Calculated properties

Within Stillinger-Weber (force field), ordered Hg₀.₂₅Zn₀.₇₅S₀.₅Te₀.₅ [P3m1] (-0.5% biaxial strain in the (0001) plane) is found to have an average volume per atom of 25.0 A^3/atom. Within revPBE, Al2Cu [P-3m1] is found to have a density of states within about 0.2 eV of the Fermi energy of 0.250 states/eV per atom and a mean Fermi speed of 10.37 10⁵ m/s. ordered In₀.₅Ga₂.₅N₂As [Cm] (+3% uniaxial strain along [010]) was studied in DFT (PBEsol), where its average volume per atom equals 15.4 A^3/atom. Within PBE+D3(BJ), Ga8Te2Se3S3 [P3m1] is found to have an a of 3.791 Å, a unit-cell edge length c of 31.62 Å, a D_calc of 4.836 g cm⁻³ and an average nearest-neighbor distance ⟨dNN⟩ of 2.455 Å. Sr₂TiNbO₆ [P4/mmm] was studied in SevenNet-0 (machine-learned potential), where its stiffness matrix element C44 equals 67.22 GPa. Within CHGNet 0.3.0+D3(BJ) (machine-learned potential), ScAl2N3 [P3m1] (remark: without LO-TO splitting) is found to have a highest Γ-point phonon frequency of 750 cm⁻¹. ordered W₀.₅Mo₀.₅ [Cmmm] (+1.6% uniaxial strain along [001]) was studied in EAM (force field), where its softest optical mode frequency at q = 0 (negative if unstable) equals 142.7 cm⁻¹. Within WC, LaCuOS (lanthanum copper oxysulfide) [P4/nmm] (-3% uniaxial strain along [110]) is found to have a strain-induced change in total energy of 6.233 meV/atom and a uniaxial stress (tension positive) of -4.085 GPa. NbZrTi₂O₈ [Pmm2] was studied in RPBE (remark: doubtful: the run may have ended in a false, metastable or unconverged electronic or spin state), where its net spin moment equals 0.03 μB per atom. Cu₆InSn [P4/mmm] was studied in DFT (r2SCAN), where its density of states within about 0.2 eV of the Fermi energy equals 0.277 states/eV per atom. InZnSiN₃ [Cc] (+2.4% biaxial strain in the (001) plane, other dimensions held) was studied in MACE-MPA-0 (machine-learned potential), where its strain-induced change in total energy equals 15.55 meV/atom and its average of the two in-plane principal stresses (tension taken as positive) equals 7.975 GPa. FeVO4 [Cmmm] was studied in DFT (LDA), where its D_calc equals 5.320 g cm⁻³, its average nearest-neighbor distance ⟨dNN⟩ equals 1.854 Å, its a equals 6.215 Å, its b equals 6.249 Å, its unit-cell edge length c equals 2.745 Å and its ⟨d⟩ from the Fe site to its 6 NNs equals 1.850 Å. Measurements on FeVO4 (phase not stated) find a density of 3.65 g/cm³ (crystalline phase). Within PBE+D3(BJ), h-gallium(II) telluride (remark: doubtful) is found to have a density of states within about 0.2 eV of the Fermi energy of 0.015 states/eV per atom. KNbO3 [Pm-3m] (+2.25% biaxial strain in the (001) plane) was studied in DFT (PBEsol), where its softest optical mode frequency at q = 0 (negative if unstable) equals -300.2 cm⁻¹, its one-third of the trace of the high-frequency dielectric tensor equals 6.697, its long-wavelength index of refraction (isotropic average) equals 2.588 and its ne − no equals -0.033. Experiment gives unstrained KNbO3 (Amm2) a refractive index of 2.3. Experiment gives unstrained KNbO3 (Pm-3m) an electronic permittivity of 4.69. Experiment gives unstrained KNbO3 (orthorhombic, Amm2) a size of the birefringence of 0.1323 (single crystal, at 1064 nm). Within TPSS, ordered Si₀.₅Sn₀.₅ [P6₃mc] (remark: without LO-TO splitting) is found to have a highest Γ-point phonon frequency of 341 cm⁻¹. AgPb [Pm3̄m] was studied in DFT (r2SCAN) (remark: without LO-TO splitting), where its highest Γ-point phonon frequency equals 71 cm⁻¹. Pd₂HgAg [C2/m] (-2% biaxial strain in the (010) plane) was studied in DFT (PBE), where its average volume per atom equals 17.1 A^3/atom. GeSi7 [Pm] (on the lattice of PbSi7) was studied in DFT (r2SCAN), where its Hill-averaged shear modulus GH equals 61.99 GPa, its Young's modulus (Voigt–Reuss–Hill average) equals 141.3 GPa, its ν (Hill average) equals 0.140, its longitudinal sound velocity vl (polycrystalline) equals 7.653 km s⁻¹ and its transverse sound velocity vt of the polycrystalline aggregate equals 4.952 km s⁻¹. Zn₆SSe₅ [P3m1] was studied in DFT (PBE), where its calculated band gap Eg equals 1.22 eV. Fe₃CoB₂ [Fmm2] (-1.6% biaxial strain in the (010) plane) was studied in DFT (LDA), where its density of states within about 0.2 eV of the Fermi energy equals 0.820 states/eV per atom, its spin polarisation near the Fermi level equals -1.44 %, its maximum site-projected spin moment equals 1.611 μB, its strain-induced change in total energy equals 7.452 meV/atom and its average of the two in-plane principal stresses (tension taken as positive) equals -9.028 GPa. Mg4TiSiO8 [P3m1] was studied in DFT (PBEsol), where its average volume per atom equals 10.9 A^3/atom. WSi [Cmmm] (on the lattice of TiSi) was studied in DFT (r2SCAN), where its average nearest-neighbor distance ⟨dNN⟩ equals 2.638 Å and its ⟨d⟩ from the W site to its 12 NNs equals 2.737 Å. Within SCAN, Be2Zn2S3Se [P3m1] is found to have a heat of formation of -1.00 eV atom⁻¹. Within DFT (PBEsol), ScCdInO₄ [R3m] (+0.8% biaxial strain in the (0001) plane) is found to have a strain-induced change in total energy of 1.286 meV/atom and an average of the two in-plane principal stresses (tension taken as positive) of 2.071 GPa. 1T-hafnium disulphide [P3̄m1] was studied in DFT (LDA), where its average volume per atom equals 20.3 A^3/atom. Within DFT (PBEsol), L10 PdZn [P4/mmm] is found to have a bulk modulus B0 of 168 GPa. Within MACE-MPA-0+D3(BJ) (machine-learned potential), BiSbTe₃ [P3m1] (+4.5% uniaxial strain along [11-20], other dimensions held) is found to have a strain-induced change in total energy of 13.19 meV/atom and a uniaxial stress (tension positive) of 2.765 GPa. Within rVV10, Ti₃S₄Se₂ [P3̄m1] is found to have a heat of formation of -1.33 eV atom⁻¹. Li₂TiWO₆ [R3] (-0.75% uniaxial strain along [0001]) was studied in DFT (PBE), where its calculated minimum vertical band gap equals 2.972 eV. Within PBE+U, RbLi₂FeO₃ [Cmcm] is found to have a maximum site-projected spin moment of 4.100 μB. Pt4Ge3Si3 [Pm] was studied in DFT (LDA) (remark: doubtful: it includes the strain energy of another functional's geometry), where its heat of formation equals -0.47 eV atom⁻¹. Within Stillinger-Weber (force field), a 2D slab of ordered MoS₀.₅Se₁.₅ (-3% uniaxial strain along a shortest lattice vector) is found to have a strain-induced change in total energy of 8.956 meV/atom and an in-plane uniaxial stress (+ tensile, − compressive) of -3.139 N/m.